Simulation summary

Q: What does rev-vdW-DF2 give for ScGe2SbTe5 (P3m1) (biaxially strained by +1% in the (10-10) plane, cell otherwise fixed)?
A: The average distance from each atom to its closest neighbor is 2.935 Å, the shortest Sb–X distance (X in the first shell) is 2.976 Å and the distance from antimony to the furthest atom in its first coordination sphere is 3.275 Å.

Q: What does DFT (PBE) give for SrCaHfTaO6 (I-4) (remark: doubtful: it includes the strain energy of another functional's geometry)?
A: The ΔEf is -3.12 eV atom⁻¹.

Q: What does DFT (PBEsol) give for cubic perovskite PbZrO3?
A: The lowest zone-center optical phonon frequency (negative if imaginary) is -133.4 cm^-1.

Q: What does HSE06@PBE give for ordered Sn0.5Si0.5C (P6_3mc) (under uniaxial strain of -0.75% in the [11-20] direction)?
A: The calculated energy band gap is 2.41 eV.

Q: What does DFT (PBEsol) give for LaYAl2O6 (P-3m1)?
A: The lowest zone-center optical phonon frequency (negative if imaginary) is 100.9 cm^-1.

When Ir (Fm-3m) is measured, the shear modulus is 209 GPa (polycrystal, 298 K), the Young's modulus is 520 GPa (polycrystal, annealed), the C11 is 596 GPa (0 K) and the C12 is 242 GPa (single crystal, 300 K).
Task: estimate the r²SCAN+rVV10 result for fcc Ir (Fm-3m).
Answer: average DOS within approximately ±0.2 eV of the Fermi level 0.874 states/eV per atom, mean Fermi speed 8.234 10⁵ m/s, G_Hill 243.1 GPa, modulus of elasticity (Hill average) 603.3 GPa, elastic stiffness coefficient c11 645.3 GPa and elastic stiffness coefficient c12 259.9 GPa

Task: estimate the vdW-DF-C09 result for SbTaS2Se2 (P-6m2) (ε = +1% along [11-20], all other strain components zero).
Answer: average DOS within approximately ±0.2 eV of the Fermi level 0.621 states/eV per atom

Q: What does PET-MAD-S 1.6+D3(BJ) (machine-learned potential) give for ordered Cd0.8Hg0.2S (Imm2) (+2% equibiaxial strain in (001))?
A: The volume per atom is 25.3 Å^3/atom.

Task: estimate the SevenNet-0 (machine-learned potential) result for HfZrGe2O8 (Pm).
Answer: lowest zone-center optical phonon frequency (negative if imaginary) 73.16 cm^-1

Task: estimate the r²SCAN+D3(BJ) result for Sn2GeSiO8 (P2/m) (+2.25% equibiaxial strain in (001)).
Answer: orientationally averaged effective hole mass (harmonic average) 1.717 m₀

Q: What does WC give for hexagonal WC (P-6m2) (+1.2% shear strain between [1-100] and [11-20])?
A: The average DOS within approximately ±0.2 eV of the Fermi level is 0.147 states/eV per atom, the elastic strain energy is 1.061 meV/atom and the σ_shear is 2.814 GPa.

As measured, unstrained PbF2 (cubic, Fm-3m) has a band gap of 5.0 eV.
Q: What does HSE06@PBE give for alpha-PbF2 (+0.5% equibiaxial strain in (010))?
A: The calculated energy band gap is 5.53 eV.

Q: What does DFT (PBE) give for InB2AlN4 (P3m1)?
A: The calculated energy band gap is 0.65 eV.

Task: estimate the DFT (PBEsol) result for Ta2InSnS4 (P-6m2) (under uniaxial strain of +1.5% in the [0001] direction).
Answer: volume per atom 20.6 Å^3/atom

Task: estimate the B3PW91 result for AlB3P4 (P-43m) (under uniaxial strain of +0.5% in the [111] direction).
Answer: calculated energy band gap 2.25 eV

Q: What does rigid-ion Morse (force field) give for ZrSi2GeO8 (P-1)?
A: The K0 is 284 GPa.

Task: estimate the DFT-LDA result for NaY2Zn8In (Pmm2) (under uniaxial strain of -0.8% in the [001] direction).
Answer: average DOS within approximately ±0.4 eV of the Fermi level 0.483 states/eV per atom

Task: estimate the DFT (PBE) result for Mn15Co (Pm-3m).
Answer: average DOS within approximately ±0.4 eV of the Fermi level 1.587 states/eV per atom, spin polarization near EF 59.24 % and maximum atom-resolved spin moment 2.028 μB

Task: estimate the WC result for Ga2AlSb3 (I-4m2).
Answer: G_Hill 30.57 GPa, modulus of elasticity (Hill average) 76.90 GPa, elastic stiffness coefficient c11 99.02 GPa, elastic stiffness coefficient c12 21.13 GPa and elastic stiffness coefficient c13 38.58 GPa

Q: What does DFT (PBEsol) give for AuCrTe2 (P-3m1)?
A: The theoretical density is 9.221 g/cc, the average distance from each atom to its closest neighbor is 2.798 Å, the a is 4.271 Å, the c-axis lattice parameter is 5.748 Å and the mean bond length between the Au site and its 8 nearest neighbours is 2.925 Å.

Task: estimate the SevenNet-l3i5 (machine-learned potential) result for PdPtCo2O4 (C2/m) (+2% equibiaxial strain in (010)).
Answer: elastic strain energy 4.838 meV/atom and ⟨σ∥⟩ (tension positive) 0.865 GPa

Q: What does DFT (PBE) give for SrAs2O6 (P-31m)?
A: The elastic stiffness coefficient c33 is 141.5 GPa, the elastic stiffness coefficient c44 is 42.77 GPa, the VRH Poisson's ratio is 0.276, the longitudinal sound velocity vl (polycrystalline) is 6.298 km/s, the polycrystalline shear wave velocity is 3.502 km/s and the elastic Debye temperature θD is 493.9 K.

Q: What does mBJ give for BeZnSeTe (P3m1)?
A: The calculated energy band gap is 2.03 eV.

Task: estimate the PW91 result for Pt4Ge3 (C2/m).
Answer: calculated energy band gap 0.00 eV

Q: What does r2SCAN meta-GGA give for a freestanding sheet of Ge2PBr?
A: The E_vac − E_VBM is 5.55 eV.

When TaN (P-6m2) is measured, the volume is 10.78 Å³/atom (diffraction).
Task: estimate the SevenNet-0 (machine-learned potential) result for theta-TaN (P-6m2).
Answer: volume per atom 10.9 Å^3/atom

Q: What does SevenNet-0 (machine-learned potential) give for Mo3TaCo12 (R-3m)?
A: The volume per atom is 11.8 Å^3/atom.

Q: What does DFT (PBE) give for PtPb4 (P4/nbm) (at 4.5 GPa) (remark: doubtful: the k-mesh, or the interpolation on it, may be too coarse)?
A: The average DOS within approximately ±0.2 eV of the Fermi level is 0.470 states/eV per atom.

Q: What does DFT (PBEsol) give for δ-WN (P-6m2) (+3% equibiaxial strain in (0001)) (remark: doubtful: the k-mesh, or the interpolation on it, may be too coarse)?
A: The average DOS within approximately ±0.2 eV of the Fermi level is 0.502 states/eV per atom.

Task: estimate the DFT (PBEsol) result for Ba2TiMoO6 (P4/mmm) (ε = -3.6% along [110], all other strain components zero).
Answer: calculated energy band gap 0.00 eV

Q: What does PBE+D3(BJ) give for SiSSe (P3m1) (under +1.5% shear between [1-100] and [0001])?
A: The lowest zone-center optical phonon frequency (negative if imaginary) is 177.6 cm^-1, the average high-frequency dielectric constant is 8.595 and the mean long-wavelength refractive index is 2.932.

Q: What does DFT (PBEsol) give for Sc3Zn (Pm-3m)?
A: The theoretical density is 4.081 g/cc, the average distance from each atom to its closest neighbor is 3.065 Å, the a is 4.335 Å and the mean bond length between the Sc site and its 12 nearest neighbours is 3.065 Å.